1. caesium uranyl chloride (No. 12): r²SCAN volume 29.7 Å³ per atom; vs measured: volume 28.58 Å³/atom (100 K, diffraction)